First-principles data

[revPBE+D3(BJ)] aluminium nitride (AlN) (F-43m): calculated VBM–CBM gap = 3.36 eV; vs expt.: band gap = 5.34 eV (zincblende)
[PBE0@PBE] ordered AsSbBr1.5Cl1.5I3, nanosheet: calculated VBM–CBM gap = 4.48 eV
[HSE06@PBE] zinc monoxide (ZnO): calculated VBM–CBM gap = 2.57 eV; vs expt.: band gap = 3.2 eV (300 K)
[DFT-PBE] ScSbSe2Te, nanosheet: calculated VBM–CBM gap = 1.33 eV
[PBE0] Al4P2AsSb (Pmm2): calculated VBM–CBM gap = 1.89 eV
[DFT-r2SCAN] Ge2Si(100) slab (Imma), 7.9 Å film, hydrogen-capped: calculated VBM–CBM gap = 1.45 eV
[HSEsol] SnPb2S3(001) slab (Immm), 12.4 Å film: calculated VBM–CBM gap = 1.05 eV
[HSE06@PBE] B2NP(11-20) slab (P3m1), 4.3 Å film: calculated VBM–CBM gap = 1.03 eV
[DFT-PBEsol] TaNb2VO8 (C222): calculated VBM–CBM gap = 0.00 eV
[DFT (LDA)] ordered MoSe0.5S1.5 (Cm): calculated VBM–CBM gap = 0.73 eV; vs expt.: MoSe0.5S1.5 (alloy, P63/mmc): optical gap = 1.79 eV (1 layer, photoluminescence)
[DFT-PBE] TiPt3, (111)-oriented slab, about 9 Å thick, with Pd for the outermost Pt: calculated VBM–CBM gap = 0.00 eV
[PBE0@PBE] ordered GeS1.5Se0.5 (P1): calculated VBM–CBM gap = 3.98 eV